L10 PtZn in P4/mmm
functional: r²SCAN
states at Fermi level with spin-orbit coupling: 0.30 per eV per atom
cohesive energy with spin-orbit coupling: 3.87 eV/atom

Ir2CuZn5 in I4/mmm
functional: r²SCAN
nearest neighbours (Cu–Zn): 2.65 Å
nearest neighbours (Ir–Zn): 2.65 Å
nearest neighbours (Zn–Zn): 2.65 Å

SrCu$_{4}$Zn$_{4}$ in I4/m
functional: r²SCAN
plasma frequency: 5.36 eV
rms Fermi velocity: 7.12 ×10⁵ m/s
resistivity times mean free path: 13.4 ×10⁻¹⁶ Ω m²
lowest plasma frequency: 4.97 eV
highest plasma frequency: 6.08 eV
resistivity times mean free path along best axis: 11.1 ×10⁻¹⁶ Ω m²

HfMnRh$_{2}$ in P4/mmm
functional: r²SCAN
mean Bader basin volume (Hf): 12.4 Å³
mean Bader basin volume (Mn): 11.5 Å³
mean Bader basin volume (Rh): 19.2 Å³

Sr$_{3}$Cu$_{3}$Zn$_{2}$ in Cmcm
functional: r²SCAN
absorption of a small sphere in water (400 to 700 nm): 34 μm²/μm³
absorption of a small sphere in water (700 to 1350 nm): 4.8 μm²/μm³

Cr$_{3}$Co$_{2}$Ga$_{2}$ in R3m
functional: r²SCAN
electrons per atom (filled shells, Cr 3d): 5.1
band centre from the Fermi level (filled shells, Cr 3d): -2.21 eV
electrons per atom (filled shells, Co 3d): 7.9
band centre from the Fermi level (filled shells, Co 3d): -1.91 eV
electrons per atom (filled shells, Ga 4s): 1.1
band centre from the Fermi level (filled shells, Ga 4s): -7.43 eV

C11H17NO3S in P-1
functional: HSE06
calculated band gap: 5.10 eV

LaNb$_{6}$Sn$_{5}$ in R$\bar{3}$m
functional: r²SCAN
energy of formation: -0.36 eV per atom

C6H12Cl2GeSe2 in Cmc21
functional: r2SCAN+rVV10
energy of formation: -0.21 eV per atom

PbCdOF$_{2}$ in Cmcm
functional: r2SCAN+rVV10
hole density of states mass: 2.2 m_e
effective density of valence states at 300 K: 8.2e+19 per cm³
distance to the next valence band: 0.22 eV

WRh2Zn2 in Cmmm
functional: r²SCAN
states at Fermi level with spin-orbit coupling: 0.42 per eV per atom
cohesive energy with spin-orbit coupling: 4.46 eV/atom

C$_{12}$H$_{8}$O$_{3}$S in P$\bar{1}$
functional: r2SCAN+rVV10
energy above hull: 269 meV/atom
cohesive energy: 5.28 eV/atom
density: 1.63 g/cm³

Cs$_{2}$ZrI$_{5}$Br in I4mm
functional: r2SCAN+rVV10
band centre from the valence band top (filled shells, Br 4p): -2.26 eV

Ti$_{2}$Rh$_{9}$Sn in P4/mmm
functional: r²SCAN
mean Bader basin volume (Ti): 8.8 Å³
mean Bader basin volume (Rh): 15.6 Å³
mean Bader basin volume (Sn): 14.2 Å³

SrMg$_{2}$Ag$_{4}$Zn in R$\bar{3}$m
functional: r²SCAN
interband ε2 (0.5 eV): 53
interband ε2 (0.75 eV): 47
interband ε2 (1 eV): 31
interband ε2 (1.25 eV): 23
interband ε2 (1.5 eV): 16
interband ε2 (2 eV): 12

Zn$_{4}$B$_{6}$O$_{12}$S in I$\bar{4}$3m
functional: HSE06
calculated band gap: 6.54 eV

Rb2NaLuCl6 in Fm-3m
functional: r2SCAN+rVV10
distance to the next valence band: 0.00 eV

MnIn$_{2}$CrO$_{6}$ in P1
functional: r2SCAN+U
mean electron mass: 2.60 electron masses

Fe$_{2}$Zn in I4$_{1}$/amd
functional: r²SCAN
plasma frequency: 4.71 eV
rms Fermi velocity: 5.03 ×10⁵ m/s
resistivity times mean free path: 13.4 ×10⁻¹⁶ Ω m²
lowest plasma frequency: 4.18 eV
highest plasma frequency: 4.95 eV
resistivity times mean free path along best axis: 12.5 ×10⁻¹⁶ Ω m²

Gd$_{2}$SiO$_{4}$(CO$_{3}$) in P$\bar{1}$
functional: r²SCAN
mean Bader charge (Gd): 2.26 e
mean Bader charge (Si): 3.31 e
mean Bader charge (C): 2.40 e
mean Bader charge (O): -1.46 e

Mn2O3 in R-3
functional: r2SCAN+U
log moment slope with log volume: 0.24
hydrostatic bulk modulus: 194 GPa
measured: Mn2O3 (Ia-3): bulk modulus 169.1 GPa (powder, synchrotron X-ray diffraction in a diamond anvil cell)

La$_{2}$PdGa$_{3}$ in P6$_{3}$/mmc
functional: r²SCAN
plasma frequency: 3.58 eV
rms Fermi velocity: 4.83 ×10⁵ m/s
resistivity times mean free path: 20.6 ×10⁻¹⁶ Ω m²
lowest plasma frequency: 3.39 eV
highest plasma frequency: 3.93 eV
resistivity times mean free path along best axis: 14.3 ×10⁻¹⁶ Ω m²

YNiC$_{2}$ in Amm2
functional: r²SCAN
colour CIELAB (L*): 68
colour CIELAB (a*): 4
colour CIELAB (b*): 7
colour CIELAB (C*): 8

TbY$_{3}$S$_{6}$ in P2$_{1}$/m
functional: r2SCAN shifted to the HSE06 gap
refractive index at long wavelengths: 2.48
electronic permittivity: 6.16
refractive index at 589 nm: 2.65
birefringence at long wavelengths: 0.027
birefringence at 589 nm: 0.037
onset of direct absorption at 1 per μm: 2.57 eV

Hf$_{3}$Ni$_{3}$PdAs$_{4}$ in Pm
functional: r²SCAN
states at the Fermi level per eV per atom of its element (Hf 5d): 0.18
states at the Fermi level per eV per atom of its element (Ni 3d): 0.14
states at the Fermi level per eV per atom of its element (Pd 4d): 0.052
states at the Fermi level per eV per atom of its element (As 4s): 0.005
states at the Fermi level per eV per atom of its element (As 4p): 0.055

K$_{6}$Na$_{3}$GaSb$_{4}$ in P6$_{3}$/mmc
functional: r2SCAN+rVV10 shifted to the HSE06 gap
refractive index at 589 nm (across c): 3.81
refractive index at 589 nm (along c): 2.92

BaZnGa in Cmce
functional: r²SCAN
wavelength (dip in reflectance): 490 nm
reflectance (dip in reflectance): 37 %

Ca$_{3}$SnTe$_{4}$ in Cmmm
functional: r2SCAN+rVV10
elastic constant (C11): 77.0 GPa
elastic constant (C12): 12.7 GPa
elastic constant (C13): 39.4 GPa
elastic constant (C22): 103 GPa
elastic constant (C23): 12.4 GPa
elastic constant (C33): 75.1 GPa

La$_{3}$RuBr$_{3}$ in I4$_{1}$32
functional: r2SCAN+rVV10
permittivity at 633 nm (ε1): 8.0
permittivity at 633 nm (ε2): 5.9

V$_{3}$Fe in Fm$\bar{3}$m
functional: r²SCAN
plasma frequency: 4.93 eV
rms Fermi velocity: 4.20 ×10⁵ m/s
resistivity times mean free path: 9.43 ×10⁻¹⁶ Ω m²
spin polarisation of current: -49 %

Y$_{4}$AlGe$_{4}$ in C2/m
functional: r²SCAN
field gradient Vzz (Al): -2.24 ×10²¹ V/m²
field gradient's asymmetry (Al): 0.33
quadrupole coupling size (Al): 7.95 MHz
highest NQR line (Al): 2.34 MHz

Sr$_{2}$SnO$_{2}$S$_{2}$ in C2/m
functional: r2SCAN + SOC
valence spin splitting: 0.00 meV
valence spin splitting coefficient α: 0.00 eV Å
conduction spin splitting: 0.00 meV
conduction spin splitting coefficient α: 0.00 eV Å